Calculated properties

- silver gold fluoride AgAuF4 in I4/mcm: PBEsol calculated band gap 0.64 eV
- Co4NiSi10 in I4/mmm, -1% biaxial strain in the (110) plane: PET-OMat-S (machine-learned potential) energy relative to the unstrained cell 1.847 meV/atom, mean in-plane stress, positive in tension -2.231 GPa
- LiScCo4Se8 in F-43m: RPBE+U volume 20.6 Å³/atom
- WMoSe3Te, sheet, -0.75% uniaxial strain along a shortest lattice vector: PBE (remark: doubtful) ionization potential 5.22 eV
- ordered AlTe0.25Se0.25S0.5 in P3m1: optB88-vdW electron effective mass 0.58 m_e
- ordered W0.25Mo0.75O3 in Pm, -2.4% biaxial strain in the (001) plane: rVV10 (remark: doubtful) energy relative to the unstrained cell 12.31 meV/atom
- chromium tungsten nitride CrWN2 in P-6m2, -1.5% biaxial strain in the (0001) plane: PBE magnetic moment 0.00 μB/atom
- Fe2Rb2P2O9 in P-1: PBE+U lattice constant a 5.222 Å, lattice constant b 6.915 Å, lattice constant c 8.289 Å
- Bi3AsSeSTe4, sheet, on the lattice of Bi3SbSeSTe4: PBE0@PBE calculated band gap 1.72 eV
- lonsdaleite (C) in P63/mmc, +0.8% biaxial strain in the (0001) plane: SevenNet-0 (machine-learned potential) volume 5.8 Å³/atom [lab value: unstrained C (P63/mmc): volume = 5.56 Å³/atom (diffraction)]
- ordered Mg0.75Cd0.25 in Pm-3m, +0.8% uniaxial strain along [001]: SCAN density of states within about 0.2 eV of the Fermi level 0.387 states/eV per atom, mean Fermi velocity 10.50 10⁵ m/s
- InPbSi in P63/mmc, at 0.5 GPa: LDA calculated band gap 0.00 eV
- rock-salt BaSe: PBE+SOC longitudinal speed of sound in a polycrystal 3.731 km/s, transverse speed of sound in a polycrystal 2.145 km/s, elastic Debye temperature 212.6 K
- yttrium scandium indium nitride YSc2InN4 in I-4m2: r2SCAN formation energy -1.51 eV/atom
- Ni in Im-3m: PBEsol volume 10.5 Å³/atom [lab value: Ni (Fm-3m): volume = 10.94 Å³/atom (293 K, diffraction)]
- ZrGeO4 in I-4m2, +1.5% biaxial strain in the (110) plane: PBEsol energy relative to the unstrained cell 3.726 meV/atom, mean in-plane stress, positive in tension 3.315 GPa
- copper nickel oxide CuNiO4, sheet: PBE+U density of states within about 0.2 eV of the Fermi level 0.345 states/eV per atom, spin polarisation near the Fermi level 97.93 %, largest spin moment on one atom 0.510 μB
- niobium carbide NbC in P-6m2: PBE volume 11.6 Å³/atom [lab value: NbC (Fm-3m): volume = 11.16 Å³/atom (diffraction)]
- chromium molybdenum carbide CrMoC2 in R-3m, +2% biaxial strain in the (0001) plane: PBE magnetic moment 0.42 μB/atom
- calcium tin zirconium oxide CaSnZr2O6 in Pmm2: PBE electron effective mass 0.65 m_e
- scandium indium aluminum nitride Sc2In3AlN6 in P2/m: vdW-DF electron effective mass 0.12 m_e
- intermetallic Fe2CoPt in Cmmm, on the lattice of Fe2CoNi: TPSS magnetic moment 1.66 μB/atom
- YBO3 in Pnma, at 3 GPa: HSE06 calculated smallest direct gap 6.655 eV
- ordered InP0.5As0.5 in P-4m2: PET-OMAD-S (machine-learned potential) volume 26.8 Å³/atom